D019 Ni3In (+4.5% biaxial strain in the (0001) plane) was studied in DFT-PBEsol, where its calculated band gap equals 0.00 eV. In experiments on unstrained Ni3In (P63/mmc), the band gap is 0 eV (a metal, no gap).
trigonal InAl3Sb3As in P3m1 (-1% biaxial strain in the (11-20) plane) was studied in CAM-B3LYP, where its calculated band gap equals 2.83 eV.
Within MS1, monoclinic Zn2Al2SiGeO8F2 in C2 is found to have a calculated band gap of 3.72 eV.
rhombohedral Na2SrBe2F8 in R-3m (+3.6% shear strain between [11-20] and [1-100]) was studied in DD-PBE0, where its calculated band gap equals 13.04 eV.
C6H18Cr2N12 in R-3 (at 2 GPa) was studied in DFT-HSE06, where its calculated band gap equals 4.52 eV.
Within DFT-HSE06, monoclinic Hg3AsCl2Br in Pm is found to have a calculated band gap of 1.09 eV.
tetragonal stannic oxide (SnO2) in I4/m was studied in SCAN+rVV10, where its calculated band gap equals 2.45 eV. When SnO2 (P42/mnm) is measured, the band gap is 3.6 eV (bulk).
rhombohedral Pb2Zn3S5 in R3m (at 1.5 GPa) was studied in DFT-HSE06, where its calculated band gap equals 1.35 eV.
Within DFT-HSE06, MgCdGe2P3As in P1 is found to have a calculated band gap of 1.94 eV.
Within HSEsol, monoclinic Ge2Sb2Se5 in Cm (+1.5% uniaxial strain along [100]) (remark: doubtful: the cells may differ in a second way, such as a distortion that only some of them made, so their differences needn't come from the stated change) is found to have a calculated band gap of 0.32 eV.
cubic Sc4C3 in I-43d (+1.5% biaxial strain in the (001) plane, other dimensions held) was studied in MS2, where its calculated band gap equals 0.64 eV.
Within HSE06+D3, C10H4N2S2 in P-1 (-1% biaxial strain in the (010) plane) is found to have a calculated band gap of 2.64 eV.
alpha-NbO2 in I41/a was studied in DFT-r2SCAN, where its calculated band gap equals 0.71 eV. In the lab, NbO2 (I41/a) shows a band gap of 0.88 eV.
Ir4Sb4SeS3 in R3 was studied in DFT-HSE06, where its calculated band gap equals 2.12 eV.
Within optPBE-vdW, LuPdSn2 in P4/nmm is found to have a calculated band gap of 0.00 eV.
monoclinic HfSn2S5Se in Cm (at 0.5 GPa) was studied in DFT-HSE06, where its calculated band gap equals 1.37 eV.
triclinic C30H20 in P-1 (at 2 GPa) was studied in HSE06+D3, where its calculated band gap equals 2.08 eV.
Within r2SCAN+SOC, Zr4MoGa3 in I4/mcm is found to have a calculated band gap of 0.00 eV.
Within TASK, monoclinic PbSbSe2I in C2/m (at 6 GPa) is found to have a calculated band gap of 1.45 eV.
Within r2SCAN+SOC, cubic Zr2Pt6B in Fm-3m (on the lattice of V2Pt6B) is found to have a calculated band gap of 0.00 eV.
Within HSEsol, monoclinic HfZrGe2O8 in C2/m is found to have a calculated band gap of 3.11 eV.
orthorhombic NaKMg2BiSb in Aem2 was studied in M05-2X, where its calculated band gap equals 3.10 eV.
Within DFT-PBEsol, tetragonal Ru6CoNi3 in P4mm (-1.2% biaxial strain in the (001) plane) is found to have a calculated band gap of 0.00 eV.
Within DFT-r2SCAN, TiCrAs2 in Pmc21 (remark: doubtful) is found to have a calculated band gap of 0.00 eV.